| Formula | Space group | System | experimental value | Functional | Remark | Calculated electronic band gap [eV] |
|---|---|---|---|---|---|---|
| NbP | I4_1md | - | band gap 0 eV (a metal, no gap) | HSE06 | doubtful: the step to a band edge, which was taken from another method's bands, may not hold here | 0.00 |
| AgAlSi2N4 | I-4 | - | - | PW91 | - | 1.72 |
| HfSiC2 | Cm | -2% biaxial strain in the (001) plane | - | LDA | - | 0.00 |
| InAlN2 | P3m1 | +3% uniaxial strain along [0001] | Al0.5In0.5N (alloy, wurtzite, P63mc): optical gap 2.56 eV (film, sputtered on sapphire, degenerate n-type 10^20-10^21 cm-3, Burstein-Moss shifted) | HSE06@PBE | - | 1.63 |
| GaSc3O6 | R-3 | at 3 GPa | - | HSE06 | - | 6.09 |
| In5AlP6 | P-4m2 | -2.4% uniaxial strain along [001] | - | WC | - | 0.85 |
| Ti4WC5 | R-3m | - | - | PBEsol | - | 0.00 |
| Sc2InN3 | C2/m | +3.6% shear strain between [010] and [001] | - | RPBE | - | 1.36 |
| In3Al3N5P | P3m1 | on the lattice of Ga3Al3N5P | - | rev-vdW-DF2 | - | 0.00 |
| PbBi2HfO6 | R32 | at 6 GPa | - | WC | - | 0.85 |
| AlB3As4 | Imm2 | - | - | HSE06@PBE | - | 0.88 |
| HfSnO4 | Pm | - | - | PBE0@PBE | - | 4.40 |